Computed values

- AuNa2Rb3Sb2 [R-3m]: r²SCAN lattice constant a 5.801 Å, lattice constant c 28.31 Å
- BN2Sc (11-20) [P3m1], 9.1 Å film: HLE17 electron affinity 1.81 eV
- Cs2H2Pd (0 0 1) [Pnnm], 8.1 Å film: r2SCAN+SOC ionization energy 2.90 eV
- Cu3Se2Tl (1 1 0) [C2/m], 11.1 Å film: HSE06 ionization energy 4.66 eV
- SnTiZr (10-10) [P-62m], 12.9 Å film: r²SCAN density of states within about 0.2 eV of the Fermi level 0.979 states/eV per atom
- CuTe8V4 [F-43m]: r²SCAN density of states within about 0.4 eV of the Fermi level 0.469 states/eV per atom, spin polarisation near the Fermi level 33.30 %, largest spin moment on one atom 1.879 μB
- cubic GeMg2 (1 1 0), 13.5 Å film: HISS (remark: doubtful: it includes the strain energy of another functional's geometry) surface energy 0.86 J/m2
- IrSiTa (1 1 0) [Pnma], 6.5 Å film: PBEsol surface energy 2.99 J/m2
- CuPd2Sc (1 0 0) [I4/mmm], 8.0 Å film: BEEF-vdW work function 4.15 eV
- YZn3, (001)-oriented film, about 10 Å thick, with Hg for the outermost Zn: TM work function 3.64 eV
- AlN6Sc4Y [C2/m]: mTASK (remark: doubtful) mean electron mass 0.31 m_e
- Ag4AuPd [C2/m]: r²SCAN density of states within about 0.4 eV of the Fermi level 0.270 states/eV per atom
- O2Sr [Immm]: HSE06 volume 15.2 Å³/atom; vs measured: O2Sr (I4/mmm): volume = 13.76 Å³/atom (diffraction)
- In2TeSe [P-3m1], sheet, 1 layer: TASK (remark: doubtful) ionization energy 5.65 eV
- ordered Zr0.5Ti0.5Ge2O6 [C2], neutral vacancy on the germanium sublattice (VGe) (site 1 of 2), 36-atom cell: r²SCAN mean outward shift of the defect site's first shell of neighbours -0.276 Å, largest shift of a host atom 1.170 Å
- CuRh5 (1 0 1) [P4/mmm], 10.4 Å film: r²SCAN work function 4.67 eV